compound  symmetry  case  measured  method  remark  result
ordered Hg$_2$PBr$_{0.5}$Cl$_{0.5}$  #82  -  -  HSE06  -  computed lowest direct bandgap 1.596 eV
TiNbNi$_2$Cu  #40  -  -  r²SCAN+rVV10  -  cell volume per atom 14 Å^3/atom
Ag$_2$AuCu$_5$  #38  -  -  r2SCAN  -  ΔE$_f$ 0.0 eV/atom
Ba3CaHf2Se8  P-3m1  -  -  vdW-DF-cx  -  computed lowest direct bandgap 1.771 eV
Co$_2$PtAl$_4$  #160  R3m configuration, 75% heteroatomic pairs  -  PET-OMat-S (machine-learned potential)  -  ΔE$_f$ -0.7 eV/atom
Ru12Al2Ge  I4/m  -  -  PBEsol+DMFT  -  computed band-gap energy 0.0 eV
Sr4Ni3PtIn4  Pm  -  -  r2SCAN  -  near-Fermi-level density of states (DOS, window half-width ≈ 0.4 eV) 0.607 states/eV per atom
NaMnAsO4  I-4  spins parallel  -  PBEsol+U  -  largest local spin magnetic moment μ$_{spin}$ 3.950 Bohr magnetons
SiCoGe  #62  -  -  PBEsol  -  cell volume per atom 14 Å^3/atom
Cr$_2$Rh$_3$  #139  [110]–[001] shear strain: +4.5%  -  PBEsol+DMFT  -  largest paramagnetic-state d-shell local moment at long times 0.644 Bohr magnetons; instantaneous d-shell moment (maximum over sites) 2.210 Bohr magnetons; mass enhancement factor 1.485
ordered Sr$_{0.5}$Ca$_{0.5}$NiO$_2$  #139  -  -  PET-OMat-S (machine-learned potential)  -  cell volume per atom 13 Å^3/atom
indium monosulfide  #58  -  volume = 23.29 Å³/atom (diffraction)  HSE06  -  cell volume per atom 25 Å^3/atom
BaAs$_2$F$_8$  #12  -  -  r²SCAN+D3(BJ)  -  cell volume per atom 15 Å^3/atom
Ga2Te5  I4/m  -  -  HSE06  -  electron effective mass m* 0.20 m_e
2H-tungsten disulfide  -  -  band gap = 1.35 eV (2H)  r²SCAN+rVV10  -  computed band-gap energy 1.1 eV
Be$_8$CoIrAl$_2$  #115  -1% [100] uniaxial strain  -  TASK  -  computed lowest direct bandgap 0.760 eV
BaSrAu$_3$  #38  external pressure of 4 GPa  -  r2SCAN  -  near-Fermi-level density of states (DOS, window half-width ≈ 0.2 eV) 0.406 states/eV per atom
SrRbCl3  #127  -  -  vdW-DF-cx  -  electron effective mass m* 0.44 m_e
ZnO  P3m1  -2.4% uniaxial strain along [11-20]  unstrained ZnO (P63mc): electron mass = 0.3 m_e  LDA  -  electron effective mass m* 0.15 m_e
thallium fluoride  #63  -  TlF (Pbcm): formation enthalpy = -324.7 kJ/mol (298 K)  r²SCAN+rVV10  -  ΔE$_f$ -1.9 eV/atom
ordered Zn$_{0.5}$Hg$_{0.5}$AsP  #5  C2 configuration, 50% heteroatomic pairs  -  PET-MAD-S 1.6 (machine-learned potential)  -  cell volume per atom 22 Å^3/atom
Ba$_8$LaYS$_{10}$  #75  -  -  r2SCAN  -  ρ 4.458 g/cm^3; average nearest-neighbor distance 2.981 Å; a-axis length 9.873 Å; c 6.294 Å; mean radius of the first coordination shell around the sulfur site 3.089 Å
Rb$_2$MgMnF$_6$  #123  (001) plane strained biaxially by +0.5%  -  DSH  not the ground state  computed band-gap energy 9.3 eV
LaAlCl$_6$  #5  -  -  HSE06+D3  -  cell volume per atom 29 Å^3/atom